First-principles data

CrNi4 [I4/m], (100) surface, 8.3 Å film by r2SCAN (remark: doubtful) => E_vac − E_F 4.75 eV
PdSnSe4 [P21/c, no. 14] by PBEsol => average volume per atom 23.2 Å3/atom
Ti5MnIr6(001) [P2/m, no. 10], d_slab = 6.6 Å by r2SCAN (remark: not the ground state) => surface energy γ 2.16 J/m²
Co3Si, film, in (100) orientation,, approximately 8 Å thick by HSE06 (remark: doubtful) => E_vac − E_F 4.45 eV
Cd5Hg3Te8 [P-4, no. 81], S at the Te position (S_{Te}) (next to 2 Cd and 2 Hg), doped with 12.5% sulfur by LDA => theoretical energy gap between occupied and unoccupied states 0.015 eV
Zr2SnS6 [P-3m1, no. 164] by B3PW91 => theoretical largest eigenvalue gap in the neighborhood of the Fermi level 2.095 eV, theoretical energy gap between occupied and unoccupied states 2.095 eV
Ce2YCd9 [Immm, no. 71] by PBEsol => heat of formation -0.24 eV/atom
CuBiSF2 [Cmcm, no. 63], neutral antisite Cu on the Bi sublattice (Cu_{Bi}), 30 atoms per supercell by vdW-DF => theoretical largest eigenvalue gap in the neighborhood of the Fermi level 1.384 eV, theoretical energy gap between occupied and unoccupied states 0.367 eV
Mo3VTe8 [P-6m2, no. 187], neutral Te monovacancy (v_{Te}) (site 3 of 4), 36 atoms per supercell by B3LYP => theoretical largest eigenvalue gap in the neighborhood of the Fermi level 0.798 eV, theoretical energy gap between occupied and unoccupied states 0.798 eV, total spin moment per cell 5 Bohr magnetons, largest atomic spin magnetic moment 1.378 Bohr magnetons
tetragonal InTe [I4/mcm] by mBJ => theoretical largest eigenvalue gap in the neighborhood of the Fermi level 0.245 eV, theoretical energy gap between occupied and unoccupied states 0.245 eV [experiment: band gap = 0.4 eV (tetragonal TlSe-type, 77 K, scanning tunnelling spectroscopy)]
Y2HfGa2, film, in (100) orientation,, thickness ≈ 14 Å, indices referred to the ordered cell, Pb substituted for the outermost Ga by PBEsol => average nearest-neighbour interatomic distance 2.830 angstrom, z_max − z_min of the atomic positions 13.61 angstrom, substituent–host nearest-neighbor distance in the film 2.899 angstrom
Al5S6 [C2/m, no. 12] by r2SCAN => average nearest-neighbor distance around Al (CN = 6) 2.498 angstrom
Mg2Ir5CuB2 [P4/mbm], Zn substituting for Ir (4-fold site), 1 in 20 by HSE06 (remark: doubtful) => ΔE_sub 1.10 eV
Mg3Cd3Se4Te2 [P3m1], Bi substituting for Te (next to 4 Cd), 1 in 8 by r²SCAN+D3(BJ) => ΔE_sub 1.91 eV
Ti5Co4Cu [P4/mmm] by PET-OMat-S (machine-learned potential) (remark: without LO-TO splitting) => highest phonon wavenumber at q = 0 (without LO–TO splitting) 299 cm^-1
Pb4SnS3Se2 [Imm2, no. 44], neutral antisite Pb on the Se sublattice (Pb_{Se}) (next to 6 Pb), 30-atom cell, μ_i = μ_i(pure element) by HSE06 (remark: doubtful: it includes the strain energy of another functional's geometry) => E_f 3.35 eV